Simulation summary

Q: What does AM05 give for Al3S4 (Fd-3m) (remark: doubtful)?
A: The density of states within about 0.4 eV of the Fermi level is 0.224 states/eV per atom.

Task: estimate the GGA-PBEsol result for a (11-20) slab of trigonal CSi3 (P3m1, trigonal) (d_slab = 6.7 Å).
Answer: ionization energy 4.74 eV

Task: estimate the GGA-PBE result for a neutral Ga vacancy in GaAlO3 (R32) (40-atom cell, from the pure elements).
Answer: formation energy 8.40 eV

Q: What does GGA-PBEsol give for a (100) slab of orthorhombic ordered Zr0.5Ti0.5O2 (Pmn2_1, orthorhombic) (d_slab = 7.8 Å)?
A: The mean distance to the nearest neighbour is 1.848 Å, the distance between the film's outermost nuclei is 6.207 Å and the shortest distance between two atoms is 1.788 Å.

Q: What does HSE06 give for a (0001) slab of trigonal O2Sn (P3_221, trigonal) (d_slab = 10.4 Å)?
A: The electron affinity is 5.20 eV.
Experiment gives O2Sn (P42/mnm) an electron affinity of 4.8 eV.

Q: What does MACE-MPA-0 (machine-learned potential) give for orthorhombic AuBiK2 (Cmcm, orthorhombic)?
A: The volume is 36.8 Å³/atom.

Q: What does GGA-PBEsol give for Sb incorporated on the As sublattice in ThCr2Si2-type As2BaRu2 (site fraction 1/10)?
A: The density of states within about 0.4 eV of the Fermi level is 0.413 states/eV per atom.

Q: What does GGA-PBEsol give for C incorporated on the Ge sublattice (site 2 of 2) in monoclinic GeSi6 (Cm, monoclinic) (site fraction 1/6) (remark: doubtful: it includes the strain energy of another functional's geometry)?
A: The substitution energy is 1.04 eV.

Q: What does HSE06@PBE give for a freestanding sheet of rhombohedral ordered In0.5Ga0.5S (R3m, rhombohedral) (number of layers: 1) (remark: doubtful)?
A: The electron affinity is 4.19 eV.

Task: estimate the RPBE result for the (001) surface of TiGeSi (C2/c) (10.9 Å film).
Answer: work function 3.78 eV

Task: estimate the PBE+D3(BJ) result for a freestanding sheet of h-GaTe (number of layers: 4).
Answer: electron affinity 4.22 eV

Task: estimate the PBE+D3(BJ) result for a neutral H interstitial in Mo2SSe3 (P3m1) (24-atom cell).
Answer: computed widest gap near the Fermi level 0.415 eV and computed gap between filled and empty levels 0.000 eV

Task: estimate the GGA-PBEsol result for Se incorporated on the O sublattice in cubic NbO (Pm-3m, cubic) (site fraction 1/12).
Answer: mean distance from the doped site to its 4 nearest neighbours 2.412 Å and change in volume per atom 5.046 %

Task: estimate the WC result for a neutral vacant Ge site (site 1 of 2) in triclinic Ge2HfN8Si2Sn (P1, triclinic) (28-atom cell, chemical potentials of the pure elements) (remark: doubtful: it includes the strain energy of another functional's geometry).
Answer: formation energy 5.99 eV

Task: estimate the LAK result for Ge incorporated on the Sb sublattice (next to 2 Se and 4 Te) in triclinic ordered Sb2Se0.5Te2.5 (P-1, triclinic) (site fraction 1/12) (remark: doubtful: it includes the strain energy of another functional's geometry).
Answer: substitution energy 0.50 eV

Q: What does GGA-PBE give for a (110) slab of Mo (d_slab = 11.1 Å)?
A: The work function is 4.50 eV.
Experimentally, it has a work function of 4.95 eV ((110) face).

Q: What does PBE0@PBE give for monoclinic ordered Hf0.5Zr0.5O2 (Pc, monoclinic)?
A: The computed widest gap near the Fermi level is 6.436 eV and the computed gap between filled and empty levels is 6.436 eV.

Q: What does r2SCAN+rVV10 give for a freestanding sheet of monoclinic Bi5SbSeTe8 (Cm, monoclinic) (number of layers: 1)?
A: The electron affinity is 4.36 eV.

Task: estimate the revPBE+D3(BJ) result for the (010) surface of BaPI (Cc) (12.7 Å film) (remark: doubtful: it includes the strain energy of another functional's geometry).
Answer: surface energy -0.14 J/m2

Task: estimate the SCAN result for a neutral N-on-C antisite in hexagonal CN2Nb3 (P-6m2, hexagonal) (simulation box of 24 atoms).
Answer: density of states within about 0.4 eV of the Fermi level 0.360 states/eV per atom

Q: What does r2SCAN+D3(BJ) give for a freestanding sheet of monoclinic ordered GaSe0.75S0.25 (Cm, monoclinic) (number of layers: 1) (remark: doubtful)?
A: The hole mass (harmonic mean over directions) is 3.009 m_e.

Task: estimate the GGA-PBEsol result for a (100) slab of monoclinic N3NbTi2 (C2/m, monoclinic) (d_slab = 12.9 Å).
Answer: density of states within about 0.2 eV of the Fermi level 0.444 states/eV per atom

Task: estimate the GGA-PBEsol result for a (110) slab of tetragonal Cu2F5Na3 (I4/mmm, tetragonal) (d_slab = 9.5 Å).
Answer: mean distance to the nearest neighbour 2.078 Å, distance between the film's outermost nuclei 8.551 Å and shortest distance between two atoms 1.905 Å

Task: estimate the r²SCAN result for Cu incorporated on the Pd sublattice in cubic Pd2Si (Fm-3m, cubic) (site fraction 1/16).
Answer: lattice constant a 5.681 Å, mean distance from the doped site to its 4 nearest neighbours 2.456 Å and change in volume per atom -0.462 %